Simulation summary

compound & space group & case & functional & remark & result & expt. \\
\hline
tetragonal Cr$_2$Zn & I4/mmm & - & DFT-PBEsol & not the ground state; doubtful & theoretical density 7.789 g/cc; average nearest-neighbor distance 2.422 Å; lattice parameter a 2.932 Å; cell length c 8.401 Å; mean Zn-site bond distance (CN = 14) 2.698 Å & - \\
tetragonal Cu$_5$AgSi & P4/mmm & - & DFT-r2SCAN & - & ΔE$_f$ 0.1 eV/atom & - \\
monoclinic In$_2$TeSe & Cm & +3% uniaxial strain along [010], other dimensions held & HISS+SOC & - & calculated minimum direct band gap 1.567 eV & - \\
rhombohedral Sn$_3$SSe$_5$ & R3 & - & MACE-MPA-0+D3(BJ) (machine-learned potential) & - & bulk modulus K 28 GPa & - \\
Sc3SbSe2Te4 & R3m & - & HISS & - & calculated minimum direct band gap 1.429 eV & - \\
trigonal BaSi$_2$ & - & +1.2% uniaxial strain along [0001] & WC & - & cell volume per atom 25 Å^3/atom & unstrained BaSi2 (P-3m1): volume = 25.20 Å³/atom (diffraction) \\
AsSI & C2/m & - & MACE-MPA-0+D3(BJ) (machine-learned potential) & without LO-TO splitting & highest phonon wavenumber at q = 0 (without LO–TO splitting) 350 cm-1 & - \\
Ti2Sn2PtS10 & P-3m1 & - & DFT-PBEsol & doubtful: the gap is so narrow that the bands may be inverted & harmonic mean of the directional hole effective masses 1.212 m₀ & - \\
tetragonal FeAu$_2$Sb & I4/mmm & - & SevenNet-l3i5 (machine-learned potential) & not the ground state; doubtful: it relaxed to a cell whose proportions differ from the given one's by over 8% & cell volume per atom 18 Å^3/atom & - \\
CoPt4 & I4/m & - & TM & doubtful: it includes the strain energy of another functional's geometry & ΔE$_f$ 0.0 eV/atom & - \\
MoTi2CN2 & I4/mmm & - & DFT (LDA) & - & cell volume per atom 9 Å^3/atom & - \\
trigonal CdZnS$_2$ & P3m1 & +2% biaxial strain in the (0001) plane, other dimensions held & DFT-r2SCAN & - & average nearest-neighbor distance 2.414 Å; minimum distance from Zn to its nearest neighbors 2.343 Å; longest Zn bond length in the first coordination shell 2.438 Å & - \\